Simulation summary

Formula & Functional & Computed band gap [eV] & experiment \\
\hline
lanarkite-type lead oxymolybdate & DFT-HSE06 & 3.78 & band gap = 4.25 eV (single crystal, optical absorption edge) \\